{"formula": "oxygen (O)", "sg": "I4/mmm, tetragonal", "case": "at 4 GPa, started as I4/mmm", "xc": "DFT-LDA", "DOS within ~0.2 eV of E_F [states/eV per atom]": 0.363, "⟨v_F⟩ [10⁵ m/s]": 5.890}
{"formula": "AuAlTeSe", "sg": "P4mm, tetragonal", "xc": "SCAN", "DOS within ~0.2 eV of E_F [states/eV per atom]": 0.225}
{"formula": "TiAgCoCu", "sg": "Pmmm, orthorhombic", "xc": "BLYP", "DOS within ~0.2 eV of E_F [states/eV per atom]": 0.962, "⟨v_F⟩ [10⁵ m/s]": 2.507}
{"formula": "TiAu6Sn", "sg": "C2/m", "xc": "GGA-PBEsol", "DOS within ~0.2 eV of E_F [states/eV per atom]": 0.494}
{"formula": "VMo2S4Te2", "sg": "P3m1, trigonal", "xc": "rev-vdW-DF2", "DOS within ~0.2 eV of E_F [states/eV per atom]": 0.368, "spin polarization around the Fermi energy [%]": -37.46, "max. atomic spin moment m_s [μB]": 0.583}
{"formula": "Ni5Sn2", "sg": "P4/mmm, tetragonal", "xc": "WC", "DOS within ~0.2 eV of E_F [states/eV per atom]": 0.438}
{"formula": "PdNb2S6", "sg": "C2/m, monoclinic", "case": "at 1 GPa", "xc": "r2SCAN+D3(BJ)", "DOS within ~0.2 eV of E_F [states/eV per atom]": 0.142}
{"formula": "AlMoN2", "sg": "P-3m1, trigonal", "case": "on the lattice of CrMoN2", "xc": "r²SCAN", "DOS within ~0.2 eV of E_F [states/eV per atom]": 0.264, "⟨v_F⟩ [10⁵ m/s]": 6.318}
{"formula": "La2Ag3Pd", "sg": "Pmm2, orthorhombic", "xc": "AM05", "DOS within ~0.2 eV of E_F [states/eV per atom]": 0.758}
{"formula": "Y2NP", "sg": "P4/nmm, tetragonal", "case": "at 2 GPa", "xc": "vdW-DF", "DOS within ~0.2 eV of E_F [states/eV per atom]": 0.072}
{"formula": "NaPdTl2F6", "sg": "I4/mmm, tetragonal", "xc": "GGA-PBEsol", "DOS within ~0.2 eV of E_F [states/eV per atom]": 0.498}
{"formula": "Ru7Al", "sg": "P-6m2, hexagonal", "xc": "GGA-PBEsol", "DOS within ~0.2 eV of E_F [states/eV per atom]": 0.775}
{"formula": "Fe2Ir4Au3", "sg": "C2/m", "xc": "r²SCAN", "DOS within ~0.2 eV of E_F [states/eV per atom]": 0.912, "spin polarization around the Fermi energy [%]": 1.56, "max. atomic spin moment m_s [μB]": 3.252}
{"formula": "TiCo2Sn", "sg": "P4/mmm, tetragonal", "xc": "DFT-LDA", "DOS within ~0.2 eV of E_F [states/eV per atom]": 0.944, "⟨v_F⟩ [10⁵ m/s]": 1.875, "spin polarization around the Fermi energy [%]": -21.65, "max. atomic spin moment m_s [μB]": 0.630, "experimental value": "TiCo2Sn (Fm-3m): ordered moment = 1.03 μB (for Co, Moment per Co)"}
{"formula": "TaVSi2As2", "sg": "P4mm", "case": "+3.6% biaxial strain in the (110) plane", "xc": "r2SCAN+SOC", "DOS within ~0.2 eV of E_F [states/eV per atom]": 0.237}
{"formula": "Ti2Fe3Al", "sg": "P4/mmm, tetragonal", "case": "+3% uniaxial strain along [001], other dimensions held", "xc": "WC", "DOS within ~0.2 eV of E_F [states/eV per atom]": 0.990, "energy relative to the unstrained structure [meV atom⁻¹]": 11.41, "longitudinal stress in uniaxial tension (+) or compression (−) [GPa]": 9.912}
{"formula": "CsCl-type AgCd", "case": "+2.25% biaxial strain in the (001) plane", "xc": "GGA-PBEsol", "DOS within ~0.2 eV of E_F [states/eV per atom]": 0.252, "⟨v_F⟩ [10⁵ m/s]": 15.24, "⟨σ_∥⟩ (tension positive) [GPa]": -0.241}
{"formula": "Ti3Sn", "sg": "Pmmn", "case": "+2% uniaxial strain along [001]", "xc": "vdW-DF2", "DOS within ~0.2 eV of E_F [states/eV per atom]": 1.165}
{"formula": "Zr2PdSi2", "sg": "Immm", "xc": "r²SCAN", "DOS within ~0.2 eV of E_F [states/eV per atom]": 0.570, "total energy with respect to the C2/m structure [meV atom⁻¹]": 12.79}
{"formula": "ScTiRu", "sg": "P-62m", "xc": "r2SCAN+rVV10", "DOS within ~0.2 eV of E_F [states/eV per atom]": 1.109}
{"formula": "TaCo4Au", "sg": "F-43m, cubic", "xc": "TM", "DOS within ~0.2 eV of E_F [states/eV per atom]": 1.295, "spin polarization around the Fermi energy [%]": -54.48, "max. atomic spin moment m_s [μB]": 1.244}
{"formula": "HfPt2Al", "sg": "Fm-3m, cubic", "xc": "HSE12s", "DOS within ~0.2 eV of E_F [states/eV per atom]": 0.425, "⟨v_F⟩ [10⁵ m/s]": 7.692}
{"formula": "Hf4AlC2As", "sg": "P-6m2, hexagonal", "xc": "SCAN", "DOS within ~0.2 eV of E_F [states/eV per atom]": 0.401}
{"formula": "AuSe2Br6", "sg": "P-1", "case": "at 2 GPa", "xc": "r2SCAN+D3(BJ)", "DOS within ~0.2 eV of E_F [states/eV per atom]": 0.304}